DFT results

compound, symmetry, system, method, remark, highest Γ-point phonon frequency [cm-1], measured
Pt2VNb, "P4/mmm, no. 123", -, DFT (r2SCAN), without LO-TO splitting, 244, -
V2CSe2, "R-3m, no. 166", -, r2SCAN+D3(BJ), without LO-TO splitting, 614, -
cubic antiperovskite Sr3GeO, Pm-3m, -, SevenNet-l3i5 (machine-learned potential), without LO-TO splitting, 258, -
tetragonal perovskite SrCsCl3, -, -, DFT (r2SCAN), without LO-TO splitting, 240, -
Al3Sc2YN6, "P-3m1, no. 164", -, PET-OMat-S (machine-learned potential), without LO-TO splitting, 694, -
Pd2Ta, "Immm, no. 71", "(001) biaxial strain, ε = +1.2%", optPBE-vdW, without LO-TO splitting, 198, -
MgHf2Ti, P4/mmm, -, DFT (PBEsol), without LO-TO splitting, 244, -
MgSiO3, C2/m, -, DFT (r2SCAN), without LO-TO splitting, 1048, "MgSiO3 (R-3): highest zone-centre phonon = 802 cm⁻¹ (powder, 293 K, Raman spectroscopy)"
SrBi2O4, R-3m, -, DFT (LDA), without LO-TO splitting, 668, -
PdIn, Pm-3m, +2.25% uniaxial strain along [111], DFT (PBEsol), without LO-TO splitting, 150, -
InPdHf2, "P4/mmm, no. 123", -, DFT (PBEsol), without LO-TO splitting, 155, -
Ga2In3P2Sb3, "C2, no. 5", "(010) biaxial strain, ε = -1.6%", DFT (PBEsol), without LO-TO splitting, 339, -
In2Sr4CaBaO2, "I4/mmm, no. 139", shear strain of +1.12% between the [001] and [100] directions, MACE-MPA-0 (machine-learned potential), without LO-TO splitting, 253, -
AlCuNi2, "P4/mmm, no. 123", -, EAM (force field), doubtful: it relaxed to a cell whose proportions differ from the given one's by over 8%; without LO-TO splitting, 319, -
GaCu2La, "R-3m, no. 166", -, DFT (PBEsol), without LO-TO splitting, 226, -
Ga3InSb2As2, "Amm2, no. 38", -, DFT (PBEsol), without LO-TO splitting, 229, -
SnK2H6, "P-3m1, no. 164", -, hybrid DFT (HSE06), without LO-TO splitting, 1611, -
Hg3PbSeTe3, "R3m, no. 160", -, vdW-DF3-opt1, without LO-TO splitting, 147, -
Cu2HfLa, "P4/mmm, no. 123", -, HISS, without LO-TO splitting, 161, -
PbNiScLi, "F-43m, no. 216", -, WC, without LO-TO splitting, 389, -
PbMn, "P2_13, no. 198", -, PET-OMat-S (machine-learned potential), without LO-TO splitting, 150, -
PtS, "P4_2/m, no. 84", "(001) biaxial strain, ε = +1.5%", DFT (r2SCAN), without LO-TO splitting, 440, -
Ga2NiZr6, "P-62m, no. 189", P = 6 GPa, PET-MAD-S 1.6 (machine-learned potential), without LO-TO splitting, 229, -
Sr2PdH4, I4/mmm, on the lattice of Ca2PdH4, hybrid DFT (HSE06), without LO-TO splitting, 1832, -
YAgPb2S4, P2/m, -, DFT (PBEsol), without LO-TO splitting, 282, -
BaHN, "Pnma, no. 62", -, DFT (r2SCAN), without LO-TO splitting, 3242, -
MoNaLiO4, "I-4, no. 82", -, DFT (PBEsol), without LO-TO splitting, 898, -
RhV8, "I4/mmm, no. 139", -, DFT (r2SCAN), without LO-TO splitting, 330, -
Sn3TiS3Se5, "P3m1, no. 156", +0.8% uniaxial strain parallel to [1-100], rVV10, without LO-TO splitting, 303, -
InPd2Sr, "P6_3/mmc, no. 194", +0.5% uniaxial strain parallel to [11-20], hybrid DFT (HSE06), without LO-TO splitting, 176, -
YInGe2O7, C2, "+2% biaxial strain in the (001) plane, other dimensions held", DFT (r2SCAN), without LO-TO splitting, 892, -
NiNaO2, "P2_1/c, no. 14", -, DFT (PBEsol), without LO-TO splitting, 554, -